Computed values

1. C7 Hf1 Ta4 W2 (R3m, rhombohedral): r2SCAN cell parameter a 3.153 Å, c-axis lattice parameter 54.02 Å, density 14.50 g/cc, average nearest-neighbor distance ⟨d_NN⟩ 2.219 Å, shortest center-to-vertex distance in the Hf coordination polyhedron 2.279 Å, distance from Hf to its farthest first-shell neighbor 2.279 Å
2. hexagonal WO3 (P6/mmm), at 1.5 GPa: PBEsol cell parameter a 7.386 Å, c-axis lattice parameter 3.800 Å, density 6.433 g/cc, average nearest-neighbor distance ⟨d_NN⟩ 1.901 Å, shortest center-to-vertex distance in the W coordination polyhedron 1.900 Å, distance from W to its farthest first-shell neighbor 1.903 Å [experiment: WO3 (P21/c) at ambient pressure: density 7.27 g/cm³ (X-ray density); WO3 (P6/mmm) at ambient pressure: a = 7.298, c = 3.899 Å (diffraction)]
3. Ge5 N8 Si1 (I-4, tetragonal), -2.4% biaxial strain in the (001) plane: PBEsol cell parameter a 6.607 Å, c-axis lattice parameter 6.900 Å, density 5.549 g/cc, average nearest-neighbor distance ⟨d_NN⟩ 1.798 Å, shortest center-to-vertex distance in the N coordination polyhedron 1.751 Å, distance from N to its farthest first-shell neighbor 1.852 Å
4. Ag2 F12 Hf1 Mo1 (Cmmm, orthorhombic), +2% uniaxial strain along [010]: rev-vdW-DF2 cell parameter a 7.248 Å, length of lattice vector b 7.416 Å, c-axis lattice parameter 9.488 Å, density 4.676 g/cc, average nearest-neighbor distance ⟨d_NN⟩ 1.971 Å, shortest center-to-vertex distance in the Ag coordination polyhedron 2.252 Å